triclinic C6H10Cl4N4Pt in P-1 (1 GPa) was studied in HSE06+D3, where its a equals 6.950 Å, its unit-cell parameter b equals 6.957 Å, its c equals 7.152 Å, its theoretical density equals 2.643 g/cm3, its mean nearest-neighbor separation equals 1.272 Å and its distance from chlorine to the closest atom in its first coordination shell equals 2.066 Å. Experimentally, C6H10Cl4N4Pt (P-1) has a = 7.022 Å (293 K, powder X-ray diffraction, on the paper's own axes).